Simulation summary

- ordered SnS0.5Te0.5 (Cm), -1% uniaxial strain along [100]: GGA-PBE atomic volume 28.8 Å³ per atom
- Ag (Fm-3m), at 3 GPa: PBE+D3(BJ) atomic volume 16.4 Å³ per atom; vs measured: Ag (Fm-3m) at ambient pressure: volume 17.06 Å³/atom (diffraction)
- ordered Mg0.25Zn0.75O (Pm), at 2 GPa: PBE+D3(BJ) computed lowest direct band-gap energy E_dir 1.292 eV; vs measured: Mg0.25Zn0.75O (alloy, wurtzite, P63mc): band gap 3.8 eV (film, 300 K, optical absorption)
- TaTiRu2Co2 intermetallic (Imm2), -4.5% biaxial strain in the (010) plane, other dimensions held: DFT-LDA computed VBM–CBM gap 0.00 eV
- BaMnSb2 (barium manganese antimonide) (I4/mmm): GGA-PBE maximum local spin moment 3.782 μB; vs measured: ordered moment 3.95 μB (for Mn, at 4 K, by neutron diffraction, on a single crystal)
- ZrCl4 (P2/c): PBE+D3(BJ) lowest zone-centre optic mode frequency (negative when imaginary) 42.53 1/cm, average ε_∞ 3.372, isotropically averaged refractive index n(λ → ∞) 1.836
- Pb6S5Se (P-3m1): GGA-PBE (remark: doubtful) conduction-band effective mass 0.15 m_0
- zinc-blende AlP (F-43m), at 1.5 GPa: r²SCAN+D3(BJ) average ε_∞ 7.334, isotropically averaged refractive index n(λ → ∞) 2.708, n_e − n_o 0.000; vs measured: AlP (zincblende, F-43m) at ambient pressure: electronic permittivity 7.6 (300 K), refractive index 3 (at 500 nm)
- rutile WO2 (P42/mnm): GGA-PBE highest Γ-point phonon frequency of the simulation cell 711.5 1/cm
- Bi2Sb2Se3Te3 (Cm): r²SCAN+D4 computed VBM–CBM gap 0.39 eV
- Ti2CCl2 (P-3m1): rVV10 formation energy from the elements -1.51 eV/atom
- Hg3Cd2Se2Te3 (Imm2), +3% biaxial strain in the (001) plane, other dimensions held: GGA-PBE energy difference ΔE with respect to the unstrained lattice 14.85 meV atom⁻¹, mean in-plane stress (negative in compression) 2.154 GPa